Calculated properties

HSE06 predicts that Ca2SrCl6 in P-62m has a heat of formation of -2.52 eV/atom. As measured, unstrained AgInTe2 (I-42d) has a volume of 33.02 Å³/atom (diffraction). HSE06 predicts that chalcopyrite AgInTe₂ (-1.6% biaxial strain parallel to (100)) has an atomic volume of 33.8 Å3/atom. PBEsol0 predicts that SnPb₃STeSe₂ in Pmm2 (-1% uniaxial deformation along [100]) has a computed smallest direct gap of 1.285 eV. MS-B86bl gives Sr₂LaNbO₆ in R-3 a heat of formation of -2.94 eV/atom. HSE06 gives InGa2AlP4 in P-4m2 (+1% biaxial strain in the (001) plane) a computed VBM–CBM gap of 2.14 eV. PBEsol predicts that CuZn₂Ge in Pmm2 has a minimum optical phonon frequency ω_min at the Γ point (imaginary modes negative) of 56.92 1/cm. Experimentally, unstrained CoPt (P4/mmm) has a net moment of 1.2 μB/atom. r²SCAN predicts that L10 CoPt in P4/mmm (+2% uniaxial deformation along [001]) has a net magnetic moment μ of 1.21 μB per atom. PBEsol gives MgNbRuIr in F-43m an atomic volume of 15.0 Å3/atom. r²SCAN gives Li₂BeSiTe₄ in I-4 (under 6 GPa pressure) an atomic volume of 24.0 Å3/atom. PBEsol gives Be2Zn3Se4Te in R3m a computed smallest direct gap of 1.531 eV. HSE06 predicts that SrCa2F6 in P-31m (+1.6% biaxial strain in the (0001) plane, other dimensions held) (remark: without LO-TO splitting) has an ω_max(Γ) of 366 1/cm. optB86b-vdW predicts that RuPt₃Cu₂Al₆ in I4mm has a computed VBM–CBM gap of 0.00 eV. MACE-MPA-0 (machine-learned potential) gives Cs2AgCl7 in I4/mmm (+1.6% uniaxial strain along [001]) an elastic strain energy of 1.072 meV/atom and a σ_uniaxial (tensile > 0) of 0.608 GPa. rSCAN predicts that TiPdGe in P-62m has a N(E) within ~0.2 eV of EF of 0.484 states/eV per atom. PBEsol+DMFT predicts that Ca₂Ni₃As in R-3m has a highest long-lived on-site d-electron moment in the paramagnetic (PM) phase of 0.061 μ_B, a largest instantaneous d-electron local moment of 0.937 μ_B and a m*/m_band of 1.255. GFN1-xTB (tight binding) predicts that 3R-NbS₂ (+1% biaxial strain parallel to (0001)) (remark: doubtful: it relaxed to a cell whose proportions differ from the given one's by over 8%) has a minimum optical phonon frequency ω_min at the Γ point (imaginary modes negative) of 148.8 1/cm. SevenNet-0+D3(BJ) (machine-learned potential) gives Be₄IrGa in F-43m a bulk modulus of 205 GPa. r²SCAN gives ZnAl₂B₆ in P6/mmm (lattice parameters set to MgAl₂B₆ values) a ρab (phonon-limited, 300 K) of 5.105 μΩ cm, a c-axis ρe-ph at 300 K of 2.808 μΩ cm, an electron-phonon mass enhancement parameter λ of 0.316 and a conduction-electron mean free path at 300 K of 35.31 nm. r²SCAN gives Ni₃Cu₂Ge in Cmmm a minimum optical phonon frequency ω_min at the Γ point (imaginary modes negative) of 133.8 1/cm. PBEsol predicts that PtPdNi₂Si₂ in P4mm (+0.8% uniaxial deformation along [001]) has an electron-phonon resistivity at 300 K of 11.9 μΩ cm. MACE-MPA-0 (machine-learned potential) predicts that Ru₂Cu in I4/mmm has a heat of formation of 0.20 eV/atom. PBEsol gives LuRhH₆ in R-3m (remark: without LO-TO splitting) an ω_max(Γ) of 2016 1/cm. SevenNet-0 (machine-learned potential) predicts that AlBN2 in R3m has an atomic volume of 8.3 Å3/atom. Measurements on In0.5Ga0.5P (alloy) find a band gap of 1.99 eV (13 K, direct). evGW0@PBEsol predicts that InGaP₂ in Cm has a computed VBM–CBM gap of 1.75 eV.